r2SCAN+U run on monoclinic cesium lead cerium chloride CsPb2CeCl8 in P2/m finished: saturation magnetization = 0.028 T
r²SCAN run on orthorhombic intermetallic Sc2Ir3Al9 in Cmcm finished: bare Drude plasma energy = 3.39 eV, lowest bare plasma energy over all polarisations = 2.45 eV, lowest plasmon frequency = 18.22 eV, solar absorptivity of the opaque material = 51 %, luminous transmittance T_lum for a 10 nm thin film = 22 %, hyperbolic spectral bandwidth Δ(ħω) = 0.00 eV
r²SCAN run on cubic zinc nickel selenide ZnNi5Se8 in F-43m finished: elastic modulus c11 = 113 GPa, elastic modulus c12 = 66.6 GPa, elastic modulus c44 = 35.3 GPa
HSE run on Tl3AlCl6 in Cmc21 finished: theoretical minimum direct band gap = 4.40 eV, theoretical electronic band gap E_g with SOC included = 4.14 eV, theoretical minimum direct band gap with spin-orbit coupling = 4.19 eV
r2SCAN shifted to the HSE06 gap run on BaO3 in Aea2 finished: RI at 589 nm (along a) = 1.70, index of refraction for b-polarized light (589 nm) = 1.80, n (E ∥ c, λ = 589 nm) = 1.70
r²SCAN run on tetragonal intermetallic CrFe in P4/nmm finished: magnetic moment = 0.00 μ_B/atom [observed: Fe0.5Cr0.5 (alloy, Im-3m): saturation moment per atom 0.93 μB (saturation magnetisation at 0 K)]
r²SCAN run on cubic barium neptunium fluoride BaNpF6 in Fm-3m finished: E_form = -4.03 eV/atom
r2SCAN+U run on CoO2 in Pbcn finished: E_form = -0.88 eV/atom
r²SCAN run on cubic intermetallic NiRuGa2 in Fm-3m finished: density of states at the Fermi level = 0.44 per eV per atom
r²SCAN run on tetragonal intermetallic TaZn in P4/mmm finished: elastic shear modulus = 54.5 GPa, E-modulus = 147 GPa, Poisson ratio = 0.35, density ρ = 12.8 g cm⁻³, bulk modulus B = 158 GPa, universal anisotropy factor A_U = 3.2
r²SCAN run on Sc6Pt5Ge in P2/m finished: ε_2^inter(0.5 eV) = 103, ε_2^inter(0.75 eV) = 49, ε_2^inter(1 eV) = 29, ε_2^inter(1.25 eV) = 17, ε_2^inter(1.5 eV) = 12, ε_2^inter(2 eV) = 8.2
r2SCAN+rVV10 run on AgSbP2S6 in P-1 finished: elastic modulus c44 = 20.9 GPa, elastic modulus c55 = 19.4 GPa, elastic modulus c66 = 11.6 GPa, elastic modulus c14 = 10.8 GPa, elastic modulus c15 = 2.4 GPa, elastic modulus c16 = -0.4 GPa
r²SCAN run on tetragonal chromium nickel antimonide CrNi5Sb in P4/mmm finished: real relative permittivity (n² − k²) at 633 nm = -13, Im(ε) at 633 nm = 29
r2SCAN+U run on monoclinic sodium neptunium tin oxide Na2NpSnO6 in P21/c finished: theoretical energy band gap = 2.39 eV
r2SCAN+rVV10 run on orthorhombic intermetallic BaSn2Bi in Cmcm finished: Sn–Sn nearest-neighbor distance = 2.88 Å, nearest-neighbour Sn–Bi distance = 3.16 Å, nearest-neighbour Ba–Sn distance = 3.64 Å
r²SCAN run on La2Pd4ZnGe3 in P-4m2 finished: principal component of the electric field gradient at the lanthanum site = -2.98 ×10²¹ V/m², La-site field-gradient asymmetry parameter = 0.18, magnitude of C_Q(La) = 14.8 MHz, highest La NQR frequency = 3.17 MHz, principal component of the electric field gradient at the zinc site = 3.27 ×10²¹ V/m², Zn-site field-gradient asymmetry parameter = 0.00